Simulation summary

[DFT (LDA)] Zr3S3Se2Te (P3m1), biaxially strained by -2.4% in the (0001) plane, cell otherwise fixed: density of states within about 0.2 eV of the Fermi energy = 0.223 states/eV per atom, E_strained − E_unstrained = 13.41 meV/atom, mean in-plane normal stress in the tension-positive convention = -3.904 GPa
[WC] B2 CoGa (Pm-3m), +3% biaxial strain in the (111) plane, other dimensions held: density of states within about 0.2 eV of the Fermi energy = 0.775 states/eV per atom, Fermi-surface average of vF = 2.507 10⁵ m/s
[SCAN] TaPdNi2Ge2 (tantalum palladium nickel germanide) (P4mm): calculated E_gap = 0.0 eV
[hybrid DFT (HSE06)] orthorhombic MgSiN2 (Pna21), +0.8% (001) biaxial strain: calculated Eg^dir = 5.872 eV; vs measured: MgSiN2 (Pna21): smallest direct gap = 6.35 eV (film, optical transmittance)
[BEEF-vdW] Si2Te3 (P-31m): volume per atom = 30 Å³ per atom
[DFT (r2SCAN)] CrPt4Pd intermetallic (Pmmm): net spin moment = 0.3 μB per atom
[DFT (r2SCAN)] CaF2 (calcium fluoride) (Pnnm): total energy relative to the CaF₂-type structure = 87.46 meV/atom
[SevenNet-0 (machine-learned potential)] CaTi2Ir3 (P4/mmm): frequency of the lowest Γ-point optical mode (negative values denote imaginary frequencies) = 40.20 1/cm
[optPBE-vdW] Mo6RuCo intermetallic (Pm-3): density of states within about 0.2 eV of the Fermi energy = 1.334 states/eV per atom, spin polarization near the Fermi level = -1.74 %, maximum local spin moment = 0.928 Bohr magnetons
[MS2] Ge2Si (P-3m1), +0.75% (0001) biaxial strain: volume per atom = 22 Å³ per atom
[vdW-DF3-opt2] bromellite (BeO): volume per atom = 7 Å³ per atom; vs measured: volume = 6.90 Å³/atom (diffraction)
[hybrid DFT (HSE06)] Nb2PtAl3 intermetallic (Cmmm), +1% (001) biaxial strain: frequency of the lowest Γ-point optical mode (negative values denote imaginary frequencies) = 59.03 1/cm